revPBE gives cubic intermetallic TiMoCo4 (F-43m) an electronic density of states near the Fermi level (within about 0.2 eV) of 1.847 states/eV per atom.
PBEsol predicts that orthorhombic iron nickel boride (FeNiB2) (Amm2) (+2% axial strain along [010] at fixed cross-section) has an electronic density of states near the Fermi level (within about 0.2 eV) of 0.443 states/eV per atom, a Fermi-surface average of vF of 3.092 10⁵ m/s, a spin polarization ratio near the Fermi energy of 6.36 %, a highest spin moment of any atom of 0.999 Bohr magnetons and a uniaxial stress (tension positive) of 7.162 GPa.
PBEsol gives hexagonal intermetallic LiZn7 (P-6m2) an electronic density of states near the Fermi level (within about 0.2 eV) of 0.199 states/eV per atom.
PBE+U gives cubic gallium iron oxide (GaFeO3) (Pm-3m) an electronic density of states near the Fermi level (within about 0.2 eV) of 0.324 states/eV per atom, a spin polarization ratio near the Fermi energy of -1.58 % and a highest spin moment of any atom of 3.767 Bohr magnetons. In the lab, GaFeO3 (Pna21) shows an ordered moment of 3.9 μB (for Fe, Fe1 site).
PBEsol gives HfTiSe2Te2 (P2/m) (remark: doubtful) an electronic density of states near the Fermi level (within about 0.2 eV) of 0.329 states/eV per atom.
PBE gives orthorhombic intermetallic GaTa (Cmmm) an electronic density of states near the Fermi level (within about 0.2 eV) of 0.406 states/eV per atom and a Fermi-surface average of vF of 5.502 10⁵ m/s.
PBEsol predicts that monoclinic intermetallic Fe3Ni2 (C2/m) (uniaxial strain ∥ [001]: -2.25%) has an electronic density of states near the Fermi level (within about 0.2 eV) of 1.126 states/eV per atom, a spin polarization ratio near the Fermi energy of -38.57 %, a highest spin moment of any atom of 2.460 Bohr magnetons and a uniaxial stress (tension positive) of -8.424 GPa. As measured, unstrained Fe0.6Ni0.4 (alloy, Fm-3m) has an ordered moment of 2.44 μB (polycrystal, for Fe, 298 K, disordered, neutron scattering).
AM05 predicts that orthorhombic Ge1 Si1 Ta1 Ti1 (Pmmm) (-1.5% biaxial strain parallel to (001)) (remark: doubtful: the average over energy may be far from the value at the Fermi level itself, and can even change the other way) has an electronic density of states near the Fermi level (within about 0.2 eV) of 0.536 states/eV per atom.
PBE predicts that cubic intermetallic Al2Ru (Fm-3m) has an electronic density of states near the Fermi level (within about 0.2 eV) of 0.431 states/eV per atom, a Fermi-surface average of vF of 7.407 10⁵ m/s, a polycrystalline shear modulus in the Voigt-Reuss-Hill approximation of 40.60 GPa, a Hill-averaged Young's modulus of 109.9 GPa, an elastic stiffness coefficient c11 of 179.1 GPa and an elastic stiffness coefficient c12 of 97.28 GPa.
PW91 predicts that Fe2Co2Pd3Ni (P2/m) has an electronic density of states near the Fermi level (within about 0.2 eV) of 0.896 states/eV per atom, a spin polarization ratio near the Fermi energy of -69.91 % and a highest spin moment of any atom of 3.063 Bohr magnetons.
LAK gives tetragonal As1 O1 Sb1 Zn1 (P4/nmm) an electronic density of states near the Fermi level (within about 0.2 eV) of 0.084 states/eV per atom.
LDA gives tetragonal copper zinc tin oxide (Cu2ZnSnO4) (P4mm) an electronic density of states near the Fermi level (within about 0.2 eV) of 0.307 states/eV per atom.
PBEsol gives TaNbCo6 (P4/mmm) an electronic density of states near the Fermi level (within about 0.2 eV) of 0.988 states/eV per atom.
PBE+D3(BJ) gives trigonal As3 B1 In2 (P3m1) an electronic density of states near the Fermi level (within about 0.2 eV) of 0.070 states/eV per atom.
PBEsol predicts that KRbCo2F6 (Fm-3m) has an electronic density of states near the Fermi level (within about 0.2 eV) of 1.534 states/eV per atom and a highest spin moment of any atom of 2.533 Bohr magnetons.
PBEsol gives orthorhombic rhenium molybdenum oxide (ReMoO6) (Pmm2) (uniaxial strain ∥ [010]: -4.5%) an electronic density of states near the Fermi level (within about 0.2 eV) of 0.168 states/eV per atom and a uniaxial stress (tension positive) of -18.64 GPa.
PBE+rVV10L gives orthorhombic hafnium molybdenum nitride (HfMoN2) (Pmmn) (fixed HfZrN2 cell) an electronic density of states near the Fermi level (within about 0.2 eV) of 0.222 states/eV per atom.
GFN1-xTB (tight binding) gives NbWSe4 (P-6m2) (+3.6% biaxial strain in the (0001) plane, other dimensions held) an electronic density of states near the Fermi level (within about 0.2 eV) of 0.829 states/eV per atom, a strain energy per atom of 22.83 meV/atom and a mean in-plane stress σ∥ (positive = tensile) of 5.092 GPa.
BLYP predicts that cubic copper gallium carbide (CuGaC) (F-43m) has an electronic density of states near the Fermi level (within about 0.2 eV) of 0.102 states/eV per atom.
PBE gives tetragonal intermetallic MoAl2 (P4/mmm) ((001) biaxial strain, ε∥ = +1.5%, ε⊥ = 0) an electronic density of states near the Fermi level (within about 0.2 eV) of 0.510 states/eV per atom, a Fermi-surface average of vF of 3.989 10⁵ m/s, a strain energy per atom of 5.964 meV/atom and a mean in-plane stress σ∥ (positive = tensile) of 3.200 GPa.
PBE gives trigonal tungsten chromium nitride (WCrN2) (P-3m1) (fixed WMoN2 cell) an electronic density of states near the Fermi level (within about 0.2 eV) of 0.719 states/eV per atom, a Fermi-surface average of vF of 3.241 10⁵ m/s, a spin polarization ratio near the Fermi energy of 45.32 % and a highest spin moment of any atom of 1.357 Bohr magnetons.
PBEsol predicts that trigonal tin lead silicide (Sn2Pb3Si3) (P3m1) has an electronic density of states near the Fermi level (within about 0.2 eV) of 0.134 states/eV per atom.
r2SCAN gives Pt2Si (P63/mmc) (at 3 GPa) an electronic density of states near the Fermi level (within about 0.2 eV) of 0.380 states/eV per atom.
LDA predicts that rhombohedral intermetallic Mn3Co4 (R-3m) ((0001) biaxial strain, ε∥ = -3%, ε⊥ = 0) has an electronic density of states near the Fermi level (within about 0.2 eV) of 1.399 states/eV per atom, a strain energy per atom of 49.15 meV/atom and a mean in-plane stress σ∥ (positive = tensile) of -29.34 GPa.
LDA gives AuGaPAs (R3m) an electronic density of states near the Fermi level (within about 0.2 eV) of 0.381 states/eV per atom and a Fermi-surface average of vF of 6.355 10⁵ m/s.
r2SCAN+D3(BJ) predicts that cubic intermetallic Al2Pb (Fm-3m) (remark: doubtful) has an electronic density of states near the Fermi level (within about 0.2 eV) of 0.237 states/eV per atom.
PBE+D3 gives orthorhombic intermetallic AuZn2Ga2 (Ccc2) (-1% biaxial strain parallel to (010)) (remark: doubtful: the k-mesh, or the interpolation on it, may be too coarse) an electronic density of states near the Fermi level (within about 0.2 eV) of 0.299 states/eV per atom.
LDA predicts that NaMoS3 (Pm-3m) (at 1.5 GPa) has an electronic density of states near the Fermi level (within about 0.2 eV) of 0.538 states/eV per atom.
PBEsol predicts that cubic elpasolite Rb2KVF6 has an electronic density of states near the Fermi level (within about 0.2 eV) of 0.755 states/eV per atom, a spin polarization ratio near the Fermi energy of 100 % and a highest spin moment of any atom of 1.842 Bohr magnetons.
PBE predicts that MnFeCoPd (Amm2) has an electronic density of states near the Fermi level (within about 0.2 eV) of 0.845 states/eV per atom, a spin polarization ratio near the Fermi energy of -61.10 % and a highest spin moment of any atom of 3.580 Bohr magnetons.
PBEsol gives YPt2Si2 (I4/mmm) an electronic density of states near the Fermi level (within about 0.2 eV) of 0.583 states/eV per atom.
PBE+D3(BJ) predicts that monoclinic S2 Sn1 Te2 Ti1 (Pm) (fixed SnGeS2Te2 cell) has an electronic density of states near the Fermi level (within about 0.2 eV) of 0.465 states/eV per atom.